According to r²SCAN+rVV10, MnNi2Bi in C2/m, No. 12 has a mean atomic volume of 17.5 Å3/atom.
At the DFT-r2SCAN level, Y2MoN4 in P21/c, No. 14 shows a mean atomic volume of 14.0 Å3/atom.
At the DFT-r2SCAN level, K2Na2VMo3O12 in P4mm, No. 99 shows a mean atomic volume of 11.5 Å3/atom.
At the DFT-r2SCAN level, Yb2MgF6 in Cmce, No. 64 shows a mean atomic volume of 12.7 Å3/atom.
According to DFT-r2SCAN, LiBeTiF7 in R3, No. 146 has a mean atomic volume of 15.2 Å3/atom.
At the r²SCAN+rVV10 level, TeSO in P21, No. 4 shows a mean atomic volume of 22.8 Å3/atom.
According to DFT-r2SCAN, Ba2InF7 in Pnma has a mean atomic volume of 16.1 Å3/atom.
At the r²SCAN+U level, Ni3SiO5 in R-3m shows a mean atomic volume of 10.1 Å3/atom.
At the r²SCAN+rVV10 level, MgCoSb6 in C2/m, No. 12 shows a mean atomic volume of 26.6 Å3/atom.
At the DFT-r2SCAN level, digallium monoxide (Ga2O) in P-3m1, No. 164 shows a mean atomic volume of 15.8 Å3/atom.
According to DFT-r2SCAN, Tm3Y13O24 in P1, No. 1 has a mean atomic volume of 14.8 Å3/atom.
At the r²SCAN+rVV10 level, Sb3Te5 in C2/m, No. 12 shows a mean atomic volume of 32.8 Å3/atom.
At the DFT-r2SCAN level, Sc4Mn4Si7 in I4/mmm, No. 139 shows a mean atomic volume of 14.9 Å3/atom.
At the DFT-r2SCAN level, lanthanum aluminium oxide (LaAlO3) in Cmcm, No. 63 shows a mean atomic volume of 13.6 Å3/atom. When LaAlO3 (Pm-3m) is measured, the volume is 11.08 Å³/atom (diffraction).
At the DFT-r2SCAN level, NiNb3N4 in Immm, No. 71 shows a mean atomic volume of 11.1 Å3/atom.
At the DFT-r2SCAN level, Al2WO6 in P42/mnm shows a mean atomic volume of 9.6 Å3/atom.
At the r²SCAN+rVV10 level, Bi2ZnFeTe5 in P-1, No. 2 shows a mean atomic volume of 31.6 Å3/atom.
According to r²SCAN+U, Fe6In7GaO21 in P21/m, No. 11 has a mean atomic volume of 11.8 Å3/atom.
At the DFT-r2SCAN level, Ti2GeO6 in Ibam, No. 72 shows a mean atomic volume of 17.2 Å3/atom.
According to r²SCAN+rVV10, NbVTe2 in P2/c has a mean atomic volume of 23.2 Å3/atom.
According to DFT-r2SCAN, Ba2CuCoN2 in Cmcm has a mean atomic volume of 21.1 Å3/atom.
According to DFT-r2SCAN, LaTa2NbN6 in Pnma, No. 62 has a mean atomic volume of 12.9 Å3/atom.
At the DFT-r2SCAN level, aluminium orthophosphate (AlPO4) in C2/m, No. 12 shows a mean atomic volume of 9.7 Å3/atom. In experiments on AlPO4 (P3121), the volume is 12.86 Å³/atom (diffraction).
At the DFT-r2SCAN level, Cs4LiInSn3 in P-1 shows a mean atomic volume of 44.6 Å3/atom.